Computed values

We ran r²SCAN on WAlS4 (C2/m) and found that its formation energy is -0.80 eV/atom.

We ran PBEsol on SnSi3 (Cmcm, orthorhombic) (-3% (001) biaxial strain) and found that its volume is 22.4 Å³/atom.

When MoWRh4Cu2 (Cmmm, orthorhombic) is calculated with PBEsol (remark: doubtful: it relaxed to a cell whose proportions differ from the given one's by over 8%), the volume is 13.4 Å³/atom.

When InNi2Sn (P4/mmm, tetragonal) is calculated with PET-OMat-S (machine-learned potential) (remark: without LO-TO splitting), the highest zone-center phonon is 185 cm-1.

When AlB2-type scandium diboride (P6/mmm, hexagonal) is calculated with r²SCAN, the lowest optical phonon at the zone centre (negative if imaginary) is 419.8 cm⁻¹.

When FePtNi10 (C2/m, monoclinic) (ε_[010] = -2.4%, uniaxial) is calculated with r²SCAN, the volume is 11.1 Å³/atom.

We ran LDA on AlZn3 (R-3m, rhombohedral) ((0001)-plane biaxial strain: +3%, cell clamped out of plane) and found that its computed band gap is 0.00 eV.

When YAlSe3 (R3m, rhombohedral) is calculated with rVV10, the formation energy is -1.22 eV/atom.

We ran PBEsol+D3(BJ) on AlIn2As3 (P6322) and found that its volume is 20.7 Å³/atom.

When LaMn2SbAs (Cmcm, orthorhombic) is calculated with HSE06 (remark: doubtful), the formation energy is -0.75 eV/atom.

We ran MACE-MPA-0 (machine-learned potential) on Mg3Sr3As4P2 (P-62m) (remark: without LO-TO splitting) and found that its highest zone-center phonon is 336 cm-1.

We ran OFR2 on Nb4Ta3TiSi4 (C2/m, monoclinic) and found that its computed band gap is 0.00 eV.

When BaPdO3 (R-3, rhombohedral) is calculated with HSE06, the electron effective mass is 2.25 m_e.

When Na3As-type sodium phosphide is calculated with MACE-MPA-0 (machine-learned potential), the volume is 23.5 Å³/atom. As measured, it has a volume of 23.32 Å³/atom (165 K, diffraction).

When Ag2SI4 (I4/m, tetragonal) is calculated with PBEsol, the electron effective mass is 0.46 m_e.

When PbCd2Se3 (Imm2, orthorhombic) is calculated with TPSS (remark: doubtful), the hole mass (harmonic mean over directions) is 0.591 m_e.

When AlNbO4 (aluminum niobate) (Cmmm, orthorhombic) is calculated with LDA, the hole mass (harmonic mean over directions) is 1.643 m_e.

We ran PBEsol on RbCuS (Cmcm, orthorhombic) (remark: doubtful) and found that its hole mass (harmonic mean over directions) is 1.460 m_e.

We ran vdW-DF2 on TlMgAlCl6 (P312, trigonal) and found that its formation energy is -1.82 eV/atom.

We ran r²SCAN on AlIn6GaN8 (P3m1, trigonal) and found that its density is 6.468 g/cm³, its mean distance to the nearest neighbour is 2.063 Å, its lattice constant a is 3.442 Å, its lattice constant c is 22.46 Å and its mean distance from the Al site to its 4 nearest neighbours is 2.005 Å.

When Ag3VTe4 (P-43m, cubic) is calculated with LDA, the highest zone-centre vibration of the computed cell is 259.3 cm⁻¹, the Poisson's ratio (Hill average) is 0.326, the longitudinal speed of sound in a polycrystal is 2.471 km/s, the transverse speed of sound in a polycrystal is 1.257 km/s and the elastic Debye temperature is 136.5 K.

We ran SevenNet-0 (machine-learned potential) on BaMoRuAs2 (I-4m2, tetragonal) and found that its bulk modulus is 61 GPa.

When MgB2GeN4 (I-42m, tetragonal) (ε_[100] = +1.2%, uniaxial) is calculated with r²SCAN, the energy relative to the unstrained cell is 1.003 meV/atom and the uniaxial stress, positive in tension is 3.200 GPa.

When Ba3SiO (Imma) (at 4.5 GPa) is calculated with PBEsol, the computed band gap is 0.00 eV. Experiment gives Ba3SiO (orthorhombic inverse perovskite, Pnma) at ambient pressure a band gap of 0.62 eV (ceramic, 300 K, diffuse reflectance).